- Ga2CrS4 [C2/m]: r2SCAN+rVV10 shear modulus 23 GPa, Young's modulus E 59 GPa
- CsSrHf6N9 [P312]: DFT (r2SCAN) shear modulus 73 GPa, Young's modulus E 188 GPa
- Fe13O20 [P21/c]: r2SCAN+U shear modulus 89 GPa, Young's modulus E 233 GPa
- ordered Ga0.5Al0.5GeSe [R3m]: r2SCAN+rVV10 shear modulus 24 GPa, Young's modulus E 59 GPa
- WSi2 [C2/m]: DFT (r2SCAN) shear modulus 187 GPa, Young's modulus E 444 GPa [lab value: WSi2 (I4/mmm): shear modulus = 204 GPa, Young's modulus = 468 GPa]
- ScPdSi [Pnma]: DFT (r2SCAN) shear modulus 52 GPa, Young's modulus E 137 GPa
- ordered K0.5Na0.5NbO3 [Amm2]: DFT (r2SCAN) shear modulus 50 GPa, Young's modulus E 135 GPa [lab value: K0.5Na0.5NbO3 (alloy, Amm2): Young's modulus = 102 GPa (298 K, poled ceramic, constant field); K0.5Na0.5NbO3 (alloy, Amm2): shear modulus = 54.6 GPa (ultrasonic interferometry at 2.7-10.8 GPa)]
- BiSc3S6 [R3]: DFT (r2SCAN) shear modulus 33 GPa, Young's modulus E 88 GPa
- HfW2O6 [P2_1/c]: DFT (r2SCAN) shear modulus 126 GPa, Young's modulus E 327 GPa
- V2O5·3H2O [P1]: DFT (r2SCAN) shear modulus 16 GPa, Young's modulus E 41 GPa
- MnFeRh2 [Fm-3m]: DFT (r2SCAN) shear modulus 102 GPa, Young's modulus E 261 GPa
- ordered In0.5Ga0.5Te [P6_3mc]: r2SCAN+rVV10 shear modulus 15 GPa, Young's modulus E 37 GPa
- Ge2P2Se6 [R-3]: r2SCAN+rVV10 shear modulus 12 GPa, Young's modulus E 31 GPa
- Na2HgTe [Fm-3m]: r2SCAN+rVV10 shear modulus 16 GPa, Young's modulus E 39 GPa
- Rb2SnO3 [Cmcm]: DFT (r2SCAN) shear modulus 18 GPa, Young's modulus E 48 GPa
- Ca3Hf5Zr2N10 [R-3m]: DFT (r2SCAN) shear modulus 159 GPa, Young's modulus E 381 GPa
- Si3N4 [C2/m]: DFT (PBEsol) shear modulus 94 GPa, Young's modulus E 238 GPa [lab value: Si3N4 (P63/m): shear modulus = 120 GPa (ceramic, 298 K, hot-pressed with MgO sintering aid); Si3N4 (phase not stated): Young's modulus = 300 GPa (298 K)]
- SmNbO4 [C2/c]: DFT (r2SCAN) shear modulus 57 GPa, Young's modulus E 151 GPa
- Pd3Cd [P6_3/mmc]: DFT (r2SCAN) shear modulus 29 GPa, Young's modulus E 82 GPa
- B2SO6 [C2/m]: r2SCAN+rVV10 shear modulus 22 GPa, Young's modulus E 55 GPa
- GeO2 [P-3m1]: r2SCAN+rVV10 shear modulus 50 GPa, Young's modulus E 126 GPa [lab value: GeO2 (amorphous): shear modulus = 18 GPa, Young's modulus = 43.1 GPa]
- K3Ta(O2)4 [I-42m]: r2SCAN+rVV10 shear modulus 21 GPa, Young's modulus E 54 GPa
- SrBiMgSbO6 [R3]: r2SCAN+rVV10 shear modulus 72 GPa, Young's modulus E 180 GPa
- CaHf2Be3 [R-3m]: DFT (r2SCAN) shear modulus 28 GPa, Young's modulus E 72 GPa
- NiAg6Au17 [Immm]: DFT (r2SCAN) shear modulus 27 GPa, Young's modulus E 77 GPa
- TlSmS2 [R-3m]: r2SCAN+rVV10 shear modulus 28 GPa, Young's modulus E 72 GPa
- LaVO4 [I4_1/a]: r2SCAN+U shear modulus 48 GPa, Young's modulus E 129 GPa
- Sn(TeO3)2 [Pa-3]: DFT (r2SCAN) shear modulus 21 GPa, Young's modulus E 52 GPa
- ordered In0.5Ga0.5Ta2Te2 [Pbam]: DFT (r2SCAN) shear modulus 14 GPa, Young's modulus E 35 GPa
- BeScAlO4 [Pnma]: DFT (r2SCAN) shear modulus 118 GPa, Young's modulus E 296 GPa
- Cs3Sc8Zr3Se16 [R3m]: DFT (PBEsol) shear modulus 30 GPa, Young's modulus E 77 GPa
- Gd3Sc2Al3O12 [Ia-3d]: r2SCAN+rVV10 shear modulus 91 GPa, Young's modulus E 232 GPa